DFT results

When Pd2Fe [Pnma, orthorhombic] is calculated with r²SCAN, the net magnetic moment μ is 1.34 μ_B/atom. We ran GGA-PBEsol on CoCa3C4 [C2/m, monoclinic] and found that its min. optical phonon freq. at Γ (imag. as negative) is 79.62 cm^-1. In experiments on unstrained Se (P3221), the smallest direct gap is 1.95 eV (at an unstated temperature). When Se [C2221, orthorhombic] (-3% uniaxial strain along [010], other dimensions held) is calculated with QSGW, the theoretical direct gap Eg,dir is 2.209 eV. When Al2Ir2FeMnHf2 [P-4m2, tetragonal] is calculated with HSE (remark: doubtful: it includes the strain energy of another functional's geometry), the E_f is -0.54 eV/atom. When Au6Hf4CdMg3 [Pm, monoclinic] is calculated with r²SCAN (remark: doubtful: the average over energy may be far from the value at the Fermi level itself, and can even change the other way), the electronic DOS in a window of about ±0.4 eV centered on the Fermi energy is 0.578 states/eV per atom. When PuK2Cl6 [C2/m, monoclinic] is calculated with r²SCAN, the net magnetic moment μ is 0.44 μ_B/atom. When C14H8O2 [P21/c, monoclinic] (at 1 GPa) is calculated with r²SCAN+D3(BJ), the average electron effective mass is 2.47 m_0. We ran LDA+U on NbOBr3 [Aem2, orthorhombic] (remark: doubtful) and found that its orientationally averaged effective hole mass (harmonic average) is 1.781 m_0.